HSE06 hybrid DFT gives BaRhIrSn2 [I-4m2, no. 119] a density of states within about 0.2 eV of the Fermi level of 0.259 states/eV per atom.
PET-OMAD-S (machine-learned potential) predicts that CdBePH [P3m1, no. 156] has a lowest optical phonon at the zone centre (negative if imaginary) of 82.38 cm⁻¹.
HSE06 hybrid DFT predicts that Zr2Si [I4/mcm] (on the lattice of Zr2Ge) has a density of states within about 0.2 eV of the Fermi level of 0.396 states/eV per atom.
r2SCAN meta-GGA predicts that Lu2HfO5 [Cmcm, no. 63] has a density of 8.524 g/cm³, a mean distance to the nearest neighbour of 2.094 Å, a lattice constant a of 4.045 Å, a lattice constant b of 10.93 Å, a lattice constant c of 10.73 Å and a mean distance from the Lu site to its 6 nearest neighbours of 2.226 Å.
r2SCAN meta-GGA gives Al6Si5 [R-3c, no. 167] a mean electron mass of 0.25 electron masses.
PET-OMat-S (machine-learned potential) predicts that NaYS2 (sodium yttrium sulfide) [R3m, no. 160] has an energy of formation of -1.83 eV per atom.
r²SCAN+D3(BJ)-ATM gives monoclinic aluminum orthoniobate (+2% (001) biaxial strain, out-of-plane dimension fixed) a theoretical smallest direct gap of 4.191 eV.
RS-DDH predicts that orthorhombic LaScO3 [Pnma] has a theoretical band gap of 6.32 eV. Measurements on LaScO3 (Pnma) find a band gap of 6.0 eV (onset of optical conductivity).